Within r²SCAN, a Zn atom (neighbours O at 1.94, 1.95, 1.98 and 1.99 Å; nearest metal Zn at 2.81 Å) in amorphous mixed oxide of indium, gallium and zinc in the atomic proportions 1:1:4 (melt-quench model no. 3, without defects) (remark: not checked against measurements; a learned potential made the glass) is found to have a Zn 1s BE shift (initial state only) vs. mean Zn BE of the defect-free film of -0.04 eV. Within HSE06 (relaxed in HSE06), the F_O defect in a-In-Zn-O (In/Zn = 1/5) (average over sites) (remark: a learned potential made the glass; not checked against measurements; the sites that gave a value needn't be typical) is found to have an O-vacancy filling reaction energy vs. ½F2 (q_empty = 0, q_filled = +1, EF at CBM, favorable below zero) of -4.61 eV and an O-vacancy filling reaction energy vs. ½F2 (q_empty = +2, q_filled = +1, EF at CBM, favorable below zero) of -4.25 eV. beta-NbPd3 (Pmmn) (unit cell chosen so that c < a < b) was studied in r²SCAN, where its unit cell dimension a equals 5.512 angstrom, its lattice parameter b equals 13.667 angstrom and its c lattice constant equals 4.869 angstrom. Experiment gives it a = 5.486, b = 13.602, c = 4.845 Å (diffraction, on the paper's own axes). gaseous SnPhCl3⁻ (doublet, anion of: trichloro(phenyl)tin) was studied in ωB97X-D3(BJ), where its distance from the tin centre to a ligand carbon atom equals 2.162 angstrom, its shortest centre–ligand Sn–Cl bond distance equals 2.393 angstrom, its longest Sn(center)–Cl(ligand) distance equals 2.521 angstrom, its minimum bond angle θ(C–Sn–Cl) equals 97 degrees, its θ_max(C–Sn–Cl) equals 101 degrees and its narrowest Cl–Sn–Cl angle equals 98 degrees. Al(C2H5)3F adsorbed on Al-terminated Al3Ta(110) was studied in rev-vdW-DF2 (remark: this method missed its lab check), where its reaction energy to form it from solid aluminum and gaseous CH4, HF and H2 equals 1.22 eV. the gas-phase reaction Sn(NMe2)2 → Sn(NMe2) + NMe2 was studied in ωB97M-V//PBE0-D3(BJ) in PySCF (remark: not checked against measurements), where its ΔH_diss(298 K) of the bond equals 245.7 kJ/mol. Within r2SCAN on r2SCAN+rVV10 geometries, a hydrogenated amorphous Si network (H12Si108) in which 10% of the atoms are H (for a set of 5 structural models, each with 120 atoms) (remark: a learned potential made the glass) is found to have a calculated median HOMO–LUMO gap at the Γ point, tail states included of 1.18 eV. Ga,V-codoped polar orthorhombic Hf0.5Zr0.5O2 (Pca2₁) with 9.38% Ga and 9.38% V on the cation sites (fully relaxed, single Hf13Zr13Ga3V3O64 SQS) was studied in r2SCAN+rVV10 (remark: not checked against measurements), where its a-axis length equals 5.290 angstrom, its lattice constant b equals 4.988 angstrom and its c-axis lattice constant equals 5.035 angstrom. Within r²SCAN, Sn on In's site next to interstitial O in InGaZnO4 (P2/m) (Ga and Zn ordered in rows, charge +1, on the In site with 6 O at 2.15 to 2.21 Å and the O site with 1 Ga at 1.94 Å and 3 In at 2.21 to 2.23 Å) is found to have a QTAIM charge of a single O atom 4.1 Å away from the defect centre of -1.28 e. Within harmonic transition-state theory on rev-vdW-DF2, the elementary step CH2C* + * → CHC* + H* on NbSi2(10-12) with Si termination (remark: this method missed its lab check on barriers) is found to have a log10 of the forward rate coefficient in s⁻¹ at 200 °C of 6.3, a log10 of the forward rate coefficient in s⁻¹ at 300 °C of 7.4, a log10 of the forward rate coefficient in s⁻¹ at 400 °C of 8.2 and a log10 of the reverse reaction rate per site in s⁻¹ at unit coverages and 300 °C of 5.6. Silicon-site rhenium (ReSi) in α-quartz SiO2 was studied in DD-RSH-CAM, where its zero-phonon transition energy for hole capture by the q = 0 defect equals 5.76 eV, its Franck–Condon relaxation energy on hole trapping by the 0 charge state equals 1.51 eV, its mean energy of the phonons coupled to hole capture by a centre of charge 0 equals 89 meV, its lower-bound Huang-Rhys factor for capture of a hole by the defect with charge 0 equals 16.9, its classical activation barrier to radiationless hole capture at a centre of charge 0 equals 2.97 eV and its vertical emission energy for radiative hole capture by the 0 state equals 4.24 eV. An O atom (neighbours In at 2.11 Å (which has 4 O), In at 2.14 Å (5 O), In at 2.29 Å (6 O), In at 2.37 Å (6 O); 2.54 Å from the defect) at an O vacancy (charge +1; the missing O was bonded to 4 In; nearest metals In at 2.2 Å, In at 2.3 Å, In at 2.5 Å, In at 2.7 Å and Ga at 3.3 Å) in amorphous mixed oxide of indium, gallium and zinc in the atomic proportions 4:1:1 was studied in r²SCAN (remark: a learned potential made the glass; it may ionize in a larger cell; this form is never the stable one in HSE06), where its s-projected atomic spin population (PAW sphere) equals 0.007 electrons and its p-orbital spin population in the atom's PAW sphere equals 0.046 electrons. Mo(NH3)Cl* decomposition to Mo(NH3)* + Cl* over Mo/N-terminated β-Mo2N(001) was studied in harmonic transition-state theory on r2SCAN+rVV10//rev-vdW-DF2 (remark: the same calculation in rev-vdW-DF2 missed its lab check on barriers), where its log10 of the forward rate coefficient in s⁻¹ at 200 °C equals 9.9, its log10 of the forward rate coefficient in s⁻¹ at 300 °C equals 10.4, its log10 of the forward rate coefficient in s⁻¹ at 400 °C equals 10.7 and its log10 of the reverse reaction rate per site in s⁻¹ at unit coverages and 300 °C equals 12.4. Within rev-vdW-DF2//r2SCAN+rVV10, tetrakis(dimethylamido)hafnium adsorbed on a full inhibitor layer of dichlorodimethylsilane (bound by SiMe2Cl2 + H* → SiC2H6Cl* + HCl; 2.6 per nm²) on amorphous Si3N4 surface with 4.3 NH2 nm⁻² and 4.3 NH nm⁻² (A = 1.16 nm² per cell) (remark: not checked against measurements; one patch of a glass that a learned potential made; the slab has a lower form) is found to have an adsorption energy for molecular (undissociated) adsorption, negative if favourable of -0.68 eV. Within ωB97X-D3(BJ), gaseous TaCl5(OH2)⁻ (doublet, anion of: aquapentachlorotantalum) is found to have a ZPE of 0.853 eV. Within CCSD(T)//ωB97X-D3(BJ), the dissociation of SO2 into SO and O in the gas phase (remark: not checked against measurements) is found to have an energy required to break the bond at T = 0 K of 5.51 eV.